First-principles data

We ran r2SCAN+D3(BJ) on rhombohedral Ge3H12GaN [R3m] (remark: without LO-TO splitting) and found that its ω_max(Γ) is 2208 cm-1.
When tetragonal Cs3Ag2Br [P4/mmm] is calculated with DFT-LDA (remark: without LO-TO splitting), the ω_max(Γ) is 91 cm-1.
We ran rev-vdW-DF2 on CdI2-type SiS2 (external pressure of 3 GPa) (remark: without LO-TO splitting) and found that its ω_max(Γ) is 566 cm-1. In the lab, SiS2 (bulk chain structure of edge-sharing tetrahedra, Ibam) at ambient pressure shows a highest zone-centre phonon of 630 cm⁻¹ (Raman).
We ran HSE on CdHgZn2Se4 [P-42m] (+3% shear strain between [110] and [001]) (remark: without LO-TO splitting) and found that its ω_max(Γ) is 197 cm-1.
When rhombohedral PbSnSSe [R3m] ((0001) in-plane biaxial strain of +2.4%, no out-of-plane cell relaxation) is calculated with PET-OMat-S (machine-learned potential) (remark: without LO-TO splitting), the ω_max(Γ) is 205 cm-1.
When orthorhombic Y3GaSe2 [Immm] ((001) in-plane biaxial strain of +2%, no out-of-plane cell relaxation) is calculated with GGA-PBEsol (remark: without LO-TO splitting), the ω_max(Γ) is 201 cm-1.
We ran MACE-MPA-0 (machine-learned potential) on monoclinic ordered Mg0.5Hg0.5Te [C2/m] (remark: without LO-TO splitting) and found that its ω_max(Γ) is 208 cm-1.
When tetragonal ordered RhZn0.5Mg0.5 [P4/mmm] is calculated with MACE-MPA-0 (machine-learned potential) (remark: without LO-TO splitting), the ω_max(Γ) is 275 cm-1.